| Compound | Symmetry | System | Functional | Remark | Result | experiment |
|---|---|---|---|---|---|---|
| Ca$_2$AuZn$_3$ | No. 166 | - | PBEsol | - | density of states within about 0.2 eV of the Fermi energy 0.514 states/eV per atom; G$_H$ 31.68 GPa; VRH Young's modulus 81.86 GPa; elastic stiffness c11 107.8 GPa; elastic stiffness c12 43.63 GPa; elastic stiffness c13 43.96 GPa | - |
| TaNi$_5$ | No. 216 | +1.2% strain applied along the [111] axis | PBEsol | - | density of states within about 0.2 eV of the Fermi energy 0.749 states/eV per atom; ΔE vs. the undeformed cell 1.664 meV/atom; σ$_{uniaxial}$ (tensile > 0) 3.853 GPa | - |
| hcp gold | No. 194 | +1% strain applied along the [11$\bar{2}$0] axis | r²SCAN+D3(BJ) | - | density of states within about 0.2 eV of the Fermi energy 0.277 states/eV per atom; ⟨v$_F$⟩ 13.97 10⁵ m/s | - |
| CaCu2In | Fm-3m | - | LDA | - | density of states within about 0.2 eV of the Fermi energy 0.469 states/eV per atom; ⟨v$_F$⟩ 7.319 10⁵ m/s | - |
| Mn$_3$Ge | No. 225 | - | HISS | - | density of states within about 0.2 eV of the Fermi energy 0.495 states/eV per atom; spin polarization ratio near the Fermi energy -61.75 %; largest local magnetic moment (spin contribution) 4.369 μB | Mn3Ge (P63/mmc): ordered moment = 2.2 μB (for Mn, give or take 0.1, at 10 K, by polarised neutron diffraction, on a single crystal) |
| Cr4Pd | Fmmm | on the lattice of V4Pd | r2SCAN | - | density of states within about 0.2 eV of the Fermi energy 1.078 states/eV per atom | - |
| ordered CuSn$_{0.5}$Ge$_{0.5}$P$_2$ | No. 82 | - | HSE06 | - | density of states within about 0.2 eV of the Fermi energy 0.421 states/eV per atom | - |
| Ta$_4$CoSi | No. 97 | +1.6% strain applied along the [110] axis | WC | - | density of states within about 0.2 eV of the Fermi energy 0.921 states/eV per atom | - |
| Ti$_3$MoCu$_2$ | No. 164 | - | PBEsol | - | density of states within about 0.2 eV of the Fermi energy 1.080 states/eV per atom; G$_H$ 39.91 GPa; VRH Young's modulus 110.5 GPa; elastic stiffness c11 239.4 GPa; elastic stiffness c12 133.6 GPa; elastic stiffness c13 102.6 GPa | - |
| AgCuSn | No. 187 | fixed AgCuGa cell | HSE06 | - | density of states within about 0.2 eV of the Fermi energy 0.171 states/eV per atom; ⟨v$_F$⟩ 11.73 10⁵ m/s | - |
| Mg$_3$Ca | No. 221 | - | HSE06 | - | density of states within about 0.2 eV of the Fermi energy 0.500 states/eV per atom | - |
| Pt5Au | P4/mmm | - | HSE12 | - | density of states within about 0.2 eV of the Fermi energy 0.897 states/eV per atom | - |
| cesium hexabromotungstate(V) | No. 166 | - | mBEEF | - | density of states within about 0.2 eV of the Fermi energy 1.443 states/eV per atom | - |
| Sc4SbS4 | I4/m | - | optB86b-vdW | - | density of states within about 0.2 eV of the Fermi energy 0.295 states/eV per atom | - |
| Sc$_2$SnS | No. 166 | - | r2SCAN | - | density of states within about 0.2 eV of the Fermi energy 0.645 states/eV per atom; ⟨v$_F$⟩ 3.707 10⁵ m/s | - |
| SrIr$_2$Si$_2$ | No. 139 | - | LDA | - | density of states within about 0.2 eV of the Fermi energy 0.277 states/eV per atom | - |
| Hf$_3$TaO | No. 221 | +4.5% strain applied along the [110] axis | HSE06 | - | density of states within about 0.2 eV of the Fermi energy 0.375 states/eV per atom; ΔE vs. the undeformed cell 26.88 meV/atom; σ$_{uniaxial}$ (tensile > 0) 10.35 GPa | - |
| Co$_3$RuGeSi$_3$ | No. 146 | - | PBEsol+SOC | - | density of states within about 0.2 eV of the Fermi energy 0.583 states/eV per atom; largest local magnetic moment (spin contribution) 0.284 μB; largest absolute orbital contribution to an atom's magnetic moment 0.012 μB | - |
| ZrCu$_3$S$_4$ | No. 121 | - | PBEsol | - | density of states within about 0.2 eV of the Fermi energy 1.073 states/eV per atom; elastic stiffness c11 85.57 GPa; elastic stiffness c12 89.69 GPa; elastic stiffness c13 84.47 GPa; elastic stiffness c33 92.88 GPa; elastic stiffness c44 -2.99 GPa | - |
| Ti3RuCd2 | P4/mmm | - | r²SCAN+D3(BJ) | doubtful: the cells may be in different spin or electronic states, so their differences needn't come from the stated change | density of states within about 0.2 eV of the Fermi energy 0.646 states/eV per atom | - |
| Ga$_2$SnTe$_4$ | No. 12 | - | r2SCAN | doubtful: this method may have relaxed the cell to another structure than the given one | density of states within about 0.2 eV of the Fermi energy 0.204 states/eV per atom; G$_H$ 10.42 GPa; VRH Young's modulus 26.60 GPa | - |
| ordered SrZn$_{0.5}$Cd$_{1.5}$AlSi | No. 5 | - | LDA | - | density of states within about 0.2 eV of the Fermi energy 0.260 states/eV per atom | - |
| Cu$_3$GaS$_4$ | No. 121 | - | HSE06 | - | density of states within about 0.2 eV of the Fermi energy 0.567 states/eV per atom | - |
| cubic titanium trialuminide | - | shear strain of +3% between the [110] and [001] directions | r2SCAN | - | density of states within about 0.2 eV of the Fermi energy 0.552 states/eV per atom; ⟨v$_F$⟩ 5.348 10⁵ m/s; ΔE vs. the undeformed cell 3.850 meV/atom; shear stress σ$_s$ 2.675 GPa | - |